Calculated properties

trigonal VWCr<sub>2</sub> [P-3m1, No. 164] by DFT-r2SCAN -> density 10.12 g/cm³, energy above competing phases 19 meV/atom, cohesive energy 4.93 eV/atom, states at Fermi level 0.40 per eV per atom
L21 Co<sub>2</sub>MnSi by r2SCAN+rVV10 -> volume 10.8 Å³ per atom [observed: volume 11.09 Å³/atom (diffraction)]
trigonal Na<sub>3</sub>PbTi<sub>2</sub>(CN<sub>2</sub>)<sub>6</sub> [P-31m, No. 162] by DFT-r2SCAN -> shear modulus 25 GPa, Young's modulus 67 GPa
YFe2B2 [I4/mmm], double counting: fixed, bands: pbesol, kelvin: 600 by PBEsol+DMFT at 600 K with a fixed double counting, paramagnetic -> paramagnet's gap by DMFT 0.0 eV, mass enhancement by DMFT 1.56, electronic heat capacity coefficient γ by DMFT, per formula unit 23.3 mJ/(mol K²), paramagnet's largest lasting local moment along one axis by DMFT 0.44 μB, largest instantaneous local moment along one axis by DMFT 1.75 μB
orthorhombic Ca<sub>3</sub>Co<sub>2</sub>O<sub>5</sub> [Amm2, No. 38] by r2SCAN+U -> energy of formation -2.41 eV per atom
tetragonal Li<sub>4</sub>Y<sub>3</sub>BiF<sub>16</sub> [P-4, No. 81] by DFT-r2SCAN -> volume 12.2 Å³ per atom
(105) tetragonal Fe<sub>5</sub>SiB<sub>2</sub> surface [I4/mcm, No. 140] by DFT-PBEsol -> surface energy 2.89 J/m²
rhombohedral MgBe<sub>4</sub>CN<sub>2</sub> [R-3m, No. 166] by diffusion Monte Carlo on cohesion (with LDA's fixed nodes, against r2SCAN) -> correction by diffusion Monte Carlo to the cohesive energy -0.23 eV per atom
orthorhombic TaWO<sub>4</sub> [Pmn2<sub>1</sub>, No. 31] by r2SCAN+U -> density 9.91 g/cm³, states at Fermi level 0.121 per eV per atom
(010) monoclinic La<sub>4</sub>Fe<sub>6</sub>O<sub>15</sub> surface [Cm, No. 8] by DFT-r2SCAN -> surface energy 1.13 J/m²
CaHfO [Cm] by DFT-r2SCAN -> volume 17.1 Å³ per atom
Na8Sn4O11 [P1] by DFT-r2SCAN -> energy of formation -1.80 eV per atom
tetragonal KNaBaSrIr<sub>6</sub>Ge<sub>6</sub> [P4mm, No. 99] by DFT-r2SCAN -> density 9.25 g/cm³, energy above competing phases 14 meV/atom, cohesive energy 5.07 eV/atom, states at Fermi level 0.26 per eV per atom
monoclinic MgTaO [P2<sub>1</sub>/m, No. 11] by DFT-r2SCAN -> net moment 0.00 μB per atom
FeMoO₃ [C2/m, No. 12] by r2SCAN+U -> density 5.43 g/cm³
orthorhombic Li<sub>2</sub>Fe<sub>2</sub>Ru<sub>2</sub>O<sub>9</sub> [Pbcn, No. 60] by DFT-r2SCAN -> volume 9.9 Å³ per atom
rhombohedral Fe<sub>6</sub>WO<sub>12</sub> [R-3, No. 148] by DFT-r2SCAN -> gain of a spin spiral over the lowest collinear order 0.0 meV per magnetic atom, twist of the spin spiral 0 ° per nm, angle from collinear of the spiral's nearest spins that turn 0.00 °
orthorhombic InTa<sub>3</sub>N<sub>6</sub> [Pbcm, No. 57] by DFT-r2SCAN -> volume 12.6 Å³ per atom
orthorhombic NaLi<sub>5</sub>S<sub>3</sub> [Imm2, No. 44] by r2SCAN+rVV10 -> net moment 0.00 μB per atom
tetragonal Zn<sub>3</sub>Sb<sub>2</sub>As<sub>4</sub> [P4<sub>3</sub>2<sub>1</sub>2, No. 96] by r2SCAN+rVV10 -> volume 25.5 Å³ per atom
orthorhombic Y<sub>4</sub>Zr<sub>4</sub>O<sub>5</sub>N<sub>4</sub>I<sub>6</sub> [Immm, No. 71] by r2SCAN+rVV10 -> computed band gap 1.74 eV
triclinic Fe<sub>7</sub>Si<sub>3</sub>O<sub>10</sub>(OH)<sub>8</sub> [P1, No. 1] by the RPA on the spins' coupling (on r2SCAN+U's orbitals) -> lead of parallel spins by the RPA -25 meV per magnetic atom
NbFe2AlC2 [P63/mmc] by DFT-PBEsol -> energy of formation -0.29 eV per atom
tetragonal HfHO [P4/nmm, No. 129] by r2SCAN+rVV10 -> energy of formation -2.04 eV per atom
rhombohedral Na<sub>2</sub>Hg<sub>2</sub>Te<sub>3</sub> [R-3m, No. 166], temperature: 300, doping: 20 by DFT-r2SCAN -> complexity factor with 10²⁰ electrons per cm³ at 300 K 0.8, complexity factor with 10²⁰ holes per cm³ at 300 K 2.1, ratio of the best axis's peak power factor with holes at 300 K to the worst axis's at that doping 1.4, two-signed Seebeck coefficient at 300 K 0.0 μV/K
FeCoGe2 [R3m] by DFT-r2SCAN -> energy of formation -0.02 eV per atom
monoclinic Y<sub>2</sub>Pt<sub>3</sub>Si [Pc, No. 7], treated as non-magnetic by DFT-r2SCAN -> density 11.38 g/cm³, cohesive energy 6.27 eV/atom, states at Fermi level 0.338 per eV per atom
(02-21) trigonal Ba<sub>2</sub>Mg<sub>3</sub>ZnP<sub>4</sub> surface [P-3m1, No. 164] by DFT-r2SCAN -> ionization potential 3.74 eV
monoclinic La<sub>4</sub>Ni<sub>5</sub>Ru [C2/m, No. 12] by DFT-r2SCAN -> computed band gap 0.00 eV
(10-13) hexagonal BaAgAs surface [P6<sub>3</sub>/mmc, No. 194] by DFT-r2SCAN -> surface energy 0.71 J/m²
(10-11) hexagonal Nb<sub>2</sub>MnFe<sub>3</sub> surface [P6<sub>3</sub>/mmc, No. 194] by DFT-r2SCAN -> surface energy 2.62 J/m²
CoAlBO4 [Pnma] by r2SCAN+U -> bulk modulus 194 GPa